Calculated properties

F4Pd (#43), biaxial ε_∥ = +1.6%, (001) plane / r2SCAN+D3(BJ)-ATM / computed min. direct gap: 1.294 eV
Na2RaSe4Sn (#121) / PBEsol+SOC (remark: doubtful) / hole effective mass m_h* harmonically averaged over directions: 0.457 m_e
ZrSnTe (P4/nmm) / r2SCAN (remark: doubtful) / ab-plane electron-phonon resistivity at 300 K: 22.83 μΩ cm / phonon-limited resistivity along the c axis at 300 K: 223.3 μΩ cm / electron-phonon coupling constant λ: 0.117 / electron mean free path at 300 K: 14.30 nm
AsBeNa (#129) / HSE06 / computed E_g: 1.97 eV
AuGaSSe (P63mc) / LDA / cell volume per atom: 21.2 Å³ per atom
Hf3Sb (#221) / LDA / lowest q = 0 optical phonon frequency ν_opt (minus sign if imaginary): 130.0 cm-1
ordered Mo0.75W0.25O3 (#8), (001)-plane biaxial strain: +2.4%, cell clamped out of plane / r2SCAN / static dielectric constant ε_0: 11.8
AgAl3Bi2Te2 (#115) / PET-MAD-S 1.6 (machine-learned potential) / Voigt–Reuss–Hill shear modulus: 19.83 GPa / E_Hill: 51.82 GPa / elastic modulus C11: 75.66 GPa / elastic modulus C12: 20.86 GPa / elastic modulus C13: 36.10 GPa / elastic modulus C33: 64.56 GPa
SnO2 (Pnma) / r2SCAN / cell volume per atom: 11.6 Å³ per atom; vs lab value: SnO2 (P42/mnm): volume 11.91 Å³/atom (diffraction)
B2Rh3Sc (#191) / MS-PBEl / ΔE_f: -0.70 eV per atom
BNTi2 (#63), under +1.5% shear between [100] and [010] / r2SCAN / mean nearest-neighbour (NN) spacing: 1.954 angstrom / shortest Ti–X distance (X in the first shell): 2.002 angstrom / longest Ti bond length in the first coordination shell: 2.175 angstrom
Zr3CuZn2 (P4mm) / r2SCAN / cell volume per atom: 18.1 Å³ per atom
NbS2 (#166), 1 GPa / BEEF-vdW / cell volume per atom: 20.3 Å³ per atom
NbSnZr (#139), biaxial ε_∥ = +2%, (110) plane / MS0 / cell volume per atom: 21.6 Å³ per atom
CdN6 (#5), [100] axis strained uniaxially by +2.4% / PBEsol / static dielectric constant ε_0: 8.0
geikielite (MgTiO3) (R-3), +2% biaxial strain in the (11-20) plane / HSE06 / computed E_g: 5.14 eV; vs lab value: unstrained MgTiO3 (R-3): band gap 3.7 eV (298 K)